| Crystal | Symmetry | Case | Theory | Result | lab value |
|---|---|---|---|---|---|
| HfLa₃LiO₉Ti | P3c1 | - | DFT (r2SCAN) | formation energy -3.54 eV per atom | - |
| hexagonal-diamond Ge | P63/mmc | (0001) surface | DFT (r2SCAN) | E_vac − EF 4.81 eV | Ge (Fd-3m): work function 4.56 eV |
| rutile-type silica | - | - | G0W0 with the Bethe-Salpeter equation (from r2SCAN) | theoretical G0W0+BSE optical gap 8.68 eV; lowest G₀W₀-BSE excitation energy at Q = 0 8.68 eV; theoretical electron–hole binding energy counted in the optical gap E_opt 0.46 eV | optical gap 8.75 eV (single crystal, 290 K, optical absorption threshold) |
| Cu₂Li₂O₃ | P2₁/m | - | DFT (r2SCAN) | formation energy -1.30 eV per atom | - |
| KNa₂Sc₂Se₆Ti | C2/m | - | PBEsol+DMFT at 600 K with a fixed double counting, paramagnetic | Eg (DMFT, paramagnetic) 0.0 eV; max. local √⟨m_z²⟩ (DMFT) 1.54 μ_B; largest long-lived local moment of the paramagnet along a single axis from dynamical mean-field theory 1.02 μ_B | - |
| CsFeO₄Si | F4̄3m | - | r2SCAN+U | formation energy -2.41 eV per atom | - |
| As₅NbTi₃ | P6̄2m | - | r2SCAN+rVV10 | net magnetic moment μ 0.00 Bohr magnetons per atom | - |
| V6Fe3B | Cmcm | - | DFT (r2SCAN) | net magnetic moment μ 0.00 Bohr magnetons per atom | - |
| Ti2OSe2 | I4/mmm | - | HSE06+D3 | theoretical bandgap 0.81 eV | - |
| Bi2PdHfO6 | P21/c | - | r2SCAN+rVV10 | volume 14.1 A^3/atom | - |
| Al₂MnS₅V | P2/m | - | DFT (r2SCAN) | net magnetic moment μ 0.00 Bohr magnetons per atom | - |
| Mn7O16H6 | Pm | - | a learned potential, on a structure that the potential relaxed and DFT didn't | MLIP-relaxed volume (no DFT relaxation) 8.57 A^3/atom; MLIP formation energy (MLIP-relaxed structure, no DFT relaxation) -1.586 eV per atom; MLIP energy above competing phases (MLIP-relaxed structure, no DFT relaxation) 64 meV per atom | - |
| Li₆MnO₄ | Pnma | - | r2SCAN+U | site magnetic moment (max.) 3.90 μ_B; magnetization 0.00 T; min(E_non-FM) − EFM -111 meV per magnetic atom | - |
| Co₃Sc₂Si | P6₃/mmc | - | DFT (PBEsol) | ρ_calc 6.24 g cm⁻³; energy relative to competing phases -28 meV per atom; electronic DOS g(EF) 0.76 per eV per atom | - |
| AlCr₃S₄ | Pm3̄m | - | DFT (r2SCAN) | ρ_calc 3.97 g cm⁻³; energy relative to competing phases 131 meV per atom; cohesive energy 4.07 eV per atom; electronic DOS g(EF) 0.32 per eV per atom | - |
| IrOsTi₃ | P4mm | - | r2SCAN, harmonic | lowest zone-centre optical mode frequency calculated with r2SCAN (negative if imaginary) 65 cm-1; r2SCAN frequency of the highest-lying Γ phonon before the LO-TO correction 378 cm-1; lowest cell-doubling phonon frequency (r2SCAN, negative if imaginary) 32 cm-1; r2SCAN most negative phonon frequency (0 if no imaginary modes) 0 cm-1; highest lattice vibrational frequency from the r2SCAN meta-GGA 380 cm-1; mean vibrational frequency from the r²SCAN functional 212 cm-1 | - |
| Ca2Au2O3 | C2/m | - | DFT (r2SCAN) | volume 18.3 A^3/atom | - |
| MnCuZnP2 | P21 | - | r2SCAN+rVV10 | formation energy -0.27 eV per atom | - |
| AlSi₃ | Imma | - | DFT (r2SCAN) | formation energy 0.06 eV per atom | - |
| Ba3Ir2O9 | R-3m | - | DFT (r2SCAN) | modulus of elasticity in shear 55 GPa; modulus of elasticity 140 GPa | - |
| BiCu₂V | P3̄ | - | r2SCAN+rVV10 | net magnetic moment μ 0.00 Bohr magnetons per atom | - |
| Fe₂MnPd | Immm | (012) slab | DFT (r2SCAN) | E_vac − EF 3.82 eV | - |
| Bi₂FeO₅ | P1 | - | r2SCAN+U+rVV10 | ρ_calc 8.64 g cm⁻³; energy relative to competing phases 48 meV per atom | - |
| NbMoO2Br4 | C2/c | - | r2SCAN+U+rVV10 | site magnetic moment (max.) 1.57 μ_B; magnetization 0.00 T; min(E_non-FM) − EFM -25.4 meV per magnetic atom | - |
| BeMgO₈Se₂ | P4̄ | (001) slab | DFT (r2SCAN) | E_surf 0.65 J/m² | - |
| Cd₄CsFe₅S₁₂ | P1 | - | DFT (r2SCAN) | formation energy -0.69 eV per atom | - |
| Zr3MoN5 | P-1 | - | DFT (r2SCAN) | net magnetic moment μ 0.00 Bohr magnetons per atom | - |
| VSe | R-3m | - | hybrid DFT (HSE06) | theoretical smallest direct gap 2.74 eV | - |
| CuS₂Y | I4̄2d | - | hybrid DFT (HSE06) | theoretical smallest direct gap 2.61 eV | - |
| CuHgSbSe₃ | P2₁3 | - | r2SCAN+rVV10 | volume 27.9 A^3/atom | - |
| Mg5Se3S2 | Cmc21 | - | DFT (r2SCAN) | theoretical smallest direct gap 3.49 eV | - |
| ScTe₃Y | Fddd | - | r2SCAN+rVV10 | ρ_calc 5.38 g cm⁻³; energy relative to competing phases 17 meV per atom; cohesive energy 4.76 eV per atom | - |